Computed values

formula	space group	method	remark	volume [Å³ per atom]	experiment
YScTa2Ir4Sb3P	Pm	r²SCAN	-	20.3	-
PtNi5Al6	Cmmm	GGA-PBEsol	-	12.2	-
Pd4Se5S3	R3	r²SCAN	-	19.2	-
Pd7Ag6	R-3m	r²SCAN	-	16.7	-
In3Bi3Te5Se	Cm	HSE	-	34.3	-
AlSiS3	P-31m	r2SCAN+D3(BJ)	-	19.3	-
Nb3W4Mo4	C2/m	GGA-PBEsol	-	16.0	-
Te2O2SeS	Pm	rev-vdW-DF2	doubtful: it relaxed to a cell whose proportions differ from the given one's by over 8%	19.1	-
TaN	I41md	GGA-PBEsol	-	10.6	TaN (P6/mmm): volume 11.28 Å³/atom (diffraction)
Hf2GeN	P63/mmc	GGA-PBEsol	-	14.9	-
MgCdZn2Te4	R3m	r²SCAN	-	31.5	-
SrCuMnTe3	P21/m	r²SCAN	-	28.1	-
FeCoNi8	P4/m	EAM (force field)	-	11.0	-
MnBiS2Br	C2/m	r²SCAN	not the ground state	23.9	-
CdSiSbAs	I212121	LDA	-	26.2	-
Zn2CdHg2Se2Te3	Cm	PET-OMAD-S (machine-learned potential)	-	29.4	-
Pt9Ag2Au4	P-1	EAM (force field)	-	15.6	-
CdInSbS	R3m	r²SCAN	-	30.5	-
LaScLu2S6	Pmn21	GGA-PBEsol	-	22.0	-
VCr7	Cmmm	r²SCAN	-	11.5	-
Ti5As2S	Pbam	GGA-PBEsol	-	15.2	-
K2InCl3	Immm	N12-SX	-	32.2	-
K2TlCl3	Immm	r2SCAN+D3(BJ)-ATM	-	31.3	-
Ti2NbGe2	P4/mbm	r2SCAN+D3(BJ)	-	15.9	-